Simulation summary

* orthorhombic perovskite MgGeO₃: hybrid DFT (HSE06) computed minimum vertical gap between the valence and conduction bands 4.99 eV; vs lab value: MgGeO3 (Pbca): optical gap 5.68 eV (polycrystal, 295 K, diffuse reflectance)
* Ag2 Cd1 Si1 Te4 (I-42m), temperature: 900, bands: hse06, carriers: holes, doping: 19: strained cells' stresses (r2SCAN) longitudinal modulus used as AMSET input 64 GPa
* MnFe₆Ge (manganese iron germanide) (Cmmm), (001) surface plane: DFT (r2SCAN) surface energy per unit area 2.17 J m-2
* intermetallic TaW₇ (Im-3m): DFT (r2SCAN) volume per atom 16.1 A^3/atom
* Ni₄InSb (nickel indium antimonide) (P-6m2): DFT (r2SCAN) bulk modulus 162 GPa
* Cu₂MgIn₂S₅ (copper magnesium indium sulfide) (C2): hybrid DFT (HSE06) computed electronic band gap 1.56 eV
* intermetallic BaSr₂Ag₄ (Immm), (001) surface plane: DFT (r2SCAN) surface energy per unit area 0.43 J m-2
* ScAl2B6 (P6/mmm), (0001) surface: DFT (r2SCAN) surface energy per unit area 1.68 J m-2